formula; space group; system; theory; volume per atom [Å3/atom]; expt.
zirconium(IV) silicate; No. 216; at 5 gigapascals; rigid-ion Morse (force field); 23.4; ZrSiO4 (I41/amd) at ambient pressure: volume = 10.99 Å³/atom (diffraction)
Mg-Pt-Pd compound Mg₂PtPd; No. 225; under uniaxial strain of +1% in the [111] direction; PBE; 16.1; -
Pt2NCl; P-4m2; +1.6% biaxial strain in the (001) plane; PBE; 16.0; -
Hg₃Cd₃STe₅; No. 47; at 3 gigapascals; r2SCAN; 25.7; -
rutile (titanium(IV) oxide); -; biaxially strained by +1% in the (001) plane; GFN1-xTB (tight binding); 9.4; unstrained TiO2 (P42/mnm): volume = 10.40 Å³/atom (diffraction)
KGaSe₂ (potassium gallium selenide); No. 122; biaxially strained by +0.8% in the (001) plane; RPBE; 32.4; -
stannite CNTS; -; -; MACE-MPA-0 (machine-learned potential); 19.2; -
NbWGeSi3; Amm2; +3.6% biaxial strain in the (100) plane; PET-OMat-S (machine-learned potential); 15.5; -
HgTe; P3221; +2% biaxial strain in the (0001) plane; PBE; 35.2; unstrained HgTe (F-43m): volume = 33.70 Å³/atom (diffraction)
Ca₃Mn₂O₆ (calcium manganese oxide); No. 167; -; PBE+U; 12.1; -
V6Ag6Zn; R-3m; -; PBE; 16.9; -
KNaTaNbO6; Pmmm; -2.4% biaxial strain in the (100) plane; PBEsol; 12.0; -
h-scandium(III) nitride; -; -; PBE; 13.6; ScN (Fm-3m): volume = 11.39 Å³/atom (diffraction)
strontium dihydride; No. 136; -; LDA; 18.6; SrH2 (Pnma): volume = 14.93 Å³/atom (293 K, diffraction)
ordered CsAl₀.₅Ga₀.₅S₂; No. 5; biaxially strained by +1.2% in the (001) plane; PET-OMat-S (machine-learned potential); 33.4; -
NiAgCu2In2; P-6m2; -; PET-OMat-S (machine-learned potential); 16.2; -